First-principles data

Crystal	Space group	System	Theory	Remark	Result	measured
hexagonal TiAl2	P6_222	-	TM	-	V/N 16.4 Å^3/atom	TiAl2 (Cmmm): volume 16.09 Å³/atom (diffraction)
orthorhombic Ca2ZnAsSb	Cmc2_1	-	HSE06	-	calculated energy gap 1.17 eV	-
tetragonal LiSr2BiO	P4/mmm	-	PBEsol	-	elastic constant C44 45.70 GPa; polycrystalline Poisson's ratio ν (Hill average) 0.195; longitudinal wave velocity of the polycrystalline aggregate 4.131 km s⁻¹; shear sound speed (polycrystalline) 2.542 km s⁻¹; θD^el 292.1 K	-
orthorhombic HfIrPtAu	Pmmm	-	HSE06	-	θD^el 313.7 K	-
TaNbW3	I4mm	-	r2SCAN	-	mean density of states in a window of roughly ±0.2 eV centred on EF 0.489 states/eV per atom; direction-averaged ωp 6.938 eV; bare in-plane plasma frequency ωp,ab 7.314 eV; ħω_p,c 6.117 eV; ρ0λ averaged over transport directions 8.895 10⁻¹⁶ Ω m²; basal-plane resistivity scaling figure of merit (ρ0λ) 7.942 10⁻¹⁶ Ω m²	-
Tl2BaSn2Te4	C2/m	+3% uniaxial strain along [010], other dimensions held	PBEsol	-	min. optical phonon freq. at Γ (imag. as negative) 19.27 cm-1	-
rhombohedral CdGaSbTe	R3m	+1.5% (0001) biaxial strain	HSE06	-	calculated energy gap 0.44 eV	-
PdPb2	I4/mcm	on the lattice of PdIn2	LDA	-	mean density of states in a window of roughly ±0.2 eV centred on EF 0.444 states/eV per atom	-
monoclinic Lu3Cu2AgO6	C2/m	-	AM05	doubtful: it includes the strain energy of another functional's geometry	mixing energy relative to LuCuO2 and LuAgO2 in the R-3m structure 12.35 meV per atom	-
cubic antiperovskite K3OI	-	-	LDA	-	calculated energy gap 0.92 eV	-
monoclinic Cd2Zn2Se3Te	C2	-	r2SCAN	-	compression modulus 54 GPa	-
tetragonal Y3AgZn2	P4/mmm	-	HISS	without LO-TO splitting	highest phonon wavenumber at q = 0 (without LO–TO splitting) 154 cm-1	-
beta-germanium(IV) nitride	P6_3/m	-	PET-OMat-S (machine-learned potential)	-	average κL at 300 K 45.81 W/m-K; phonon thermal conductivity κph in the plane normal to c at 300 K 29.60 W/m-K; κph ∥ c at 300 K 78.25 W/m-K; average lattice thermal conductivity of the isotopically pure crystal at 300 K 52.31 W/m-K	-
D019 WIr3	P63/mmc	-	r2SCAN	-	V/N 14.4 Å^3/atom	volume 14.35 Å³/atom (diffraction)
chalcopyrite silver indium diselenide	-	+1% (110) biaxial strain	AM05	-	V/N 27.9 Å^3/atom	unstrained AgInSe2 (I-42d): volume 27.27 Å³/atom (diffraction)
Ba3SrSn2S8	C2	-	MACE-MPA-0 (machine-learned potential)	-	compression modulus 28 GPa	-
tetragonal TiAu4	I4/m	-0.75% uniaxial strain parallel to [100]	LDA	-	mean density of states in a window of roughly ±0.2 eV centred on EF 0.714 states/eV per atom	-
YAuZn2Ge	I4mm	-	HISS	-	mean density of states in a window of roughly ±0.2 eV centred on EF 0.191 states/eV per atom	-
trigonal ordered In0.5Ga0.5P	P3m1	-2.25% strain along the [1-100] axis, no transverse cell relaxation	HSE06	-	calculated energy gap 1.53 eV	unstrained In0.5Ga0.5P (phase not stated): band gap 1.8 eV
HfTiSe2Te2	P-3m1	+1.5% uniaxial strain along [11-20]	BEEF-vdW	-	mean density of states in a window of roughly ±0.2 eV centred on EF 0.486 states/eV per atom; strain energy per atom 1.198 meV per atom; stress along the uniaxial loading direction (positive for tension) 1.086 GPa	-
orthorhombic Cu2HgSiSe2S2	Fmm2	-	r2SCAN	-	hole effective mass (harmonic mean over directions) 0.390 mₑ; Γ-point frequency of the computational cell's topmost phonon branch 464.8 cm-1; mixing energy relative to Cu2HgSiS4 and Cu2HgSiSe4 in the I-42m structure 6.198 meV per atom	-
trigonal BaCaAg2As2	P-3m1	-	PBEsol	-	G_VRH 33.43 GPa; Hill Young's modulus EH 83.77 GPa; elastic constant C11 131.7 GPa; elastic constant C12 47.78 GPa; elastic constant C13 31.07 GPa; elastic constant C33 64.09 GPa	-
CsMg4P2As	P4/mmm	-	PBEsol+D3(BJ)	-	min. optical phonon freq. at Γ (imag. as negative) 49.73 cm-1	-
rhombohedral Mg2In2O5	R3m	+3% strain along the [0001] axis, no transverse cell relaxation	PBEsol	-	strain energy per atom 6.958 meV per atom; stress along the uniaxial loading direction (positive for tension) 5.624 GPa	-